Computed values

Calculations on the (010) nickel(II) niobate surface (space group Pbcn) with r2SCAN+U+rVV10 (remark: about 0.9 eV less on a face of like energy) yield an EA (semi-local DFT) of 4.96 eV and an IE (semilocal DFT) of 8.07 eV. With HSE06, we obtain for SnO(SO₄) (space group P2₁2₁2₁) a net spin moment of 0.00 μ_B/atom. With r2SCAN, we obtain for ZnAl₂SnP₄ (space group I4̄) a shear modulus of 48 GPa and a modulus of elasticity of 120 GPa. Calculations on a H interstitial defect (Hᵢ) in NaCuMgTe₂ (space group P3m1) with r2SCAN, against HSE06's band edges yield a donor level below the CBM of 1.58 eV, an acceptor charge transition level referenced to the VBM of 0.32 eV, a deepest defect level measured from the nearest band edge of 0.32 eV and a formation energy of interstitial H⁺ with the Fermi level at the valence band maximum of 1.42 eV. With HSE06, we obtain for Li₂Ga₂TiGeO₈ (space group P222₁) a calculated E_g (direct) of 4.76 eV and a calculated E_gap with SO coupling of 4.76 eV. With r2SCAN, we obtain for LiHfW₃S₈ (space group P6₃/mmc) an average volume per atom of 18.6 Å^3/atom. With r2SCAN+D4, we obtain for Ti7S6 (space group P63/mmc) a calculated energy gap of 0.00 eV. As measured, TeO3 (VF3-type rhombohedral (phase I, beta-TeO3), R-3c) has a band gap of 3.25 eV (powder). With HSE06, we obtain for TeO3 (space group Im-3) a calculated E_g (direct) of 2.81 eV and a calculated E_gap with SO coupling of 2.77 eV. With r2SCAN, we obtain for ZrCoP (space group P6̄2m) an average volume per atom of 14.0 Å^3/atom. Calculations on Cs₆Pt₅ (space group R3̄) with r2SCAN yield an enthalpy of formation of -0.15 eV atom⁻¹. With r2SCAN, we obtain for K₂ThTi₂O₇ (space group Cmc2₁) a net spin moment of 0.00 μ_B/atom. With r2SCAN, we obtain for HgIn4Ge4Si5As6 (space group Cc) an E_hull (compound itself excluded from the hull) of 97 meV/atom. In the lab, CaGe2O5 (P1) shows a volume of 11.28 Å³/atom (diffraction). Calculations on CaGe2O5 (space group Pbam) with r2SCAN yield an average volume per atom of 10.8 Å^3/atom. Calculations on Sc₄Rh₃Sn (space group P4/mmm) with r2SCAN yield a net spin moment of 0.00 μ_B/atom. With r2SCAN, we obtain for Hf₁₆Ni₃₁HgAl₁₆ (space group I4̄m2) an enthalpy of formation of -0.60 eV atom⁻¹. Calculations on Mg₇NiMo₁₆O₃₂ (space group Cmm2) with r2SCAN+U yield an enthalpy of formation of -2.17 eV atom⁻¹. Calculations on the (112̄0) Na₃IrAu₂Sn₃ surface (space group P6̄2m) with r2SCAN yield a γ_surf of 0.65 J m⁻². Calculations on CuC₁₂As₄N₁₂F₃₁ (space group P1) with HSE06+D3 yield a calculated energy gap of 2.86 eV. With r2SCAN, we obtain for CsMgBi (space group P63/mmc) a shear modulus of 13 GPa and a modulus of elasticity of 31 GPa. With RPBE, we obtain for Hf₅TaC₆ (space group C2/m) (slab: large) a H adsorption energy (RPBE) of -0.20 eV. With r2SCAN+rVV10, we obtain for PuB₆O₁₂ (space group R3̄) (remark: the magnetic order is undecided) a maximum on-site magnetic moment of 2.10 Bohr magnetons, a μ_0M of 0.10 T and an energy of the lowest non-ferromagnetic order relative to the ferromagnetic state of 0.0 meV per magnetic atom. Calculations on Ba₂₄Zr₃TcO₃₁F (space group P4mm) with r2SCAN yield a shear modulus of 39 GPa and a modulus of elasticity of 98 GPa. With PBEsol, we obtain for interstitial H in ZrCoSi (space group P-62m) a binding energy of an extra hydrogen atom to the host lattice of 0.22 eV, an excess volume of the cell with one added H atom over the pristine cell of 2.0 Å³ and a change in total magnetic moment of the cell on adding one H atom of 0.21 Bohr magnetons. With r2SCAN, we obtain for Na2Ag5CuO8 (space group P-4m2) (remark: the crystal is unstable) an energy required to liberate one O₂ molecule of 0.27 eV per molecule.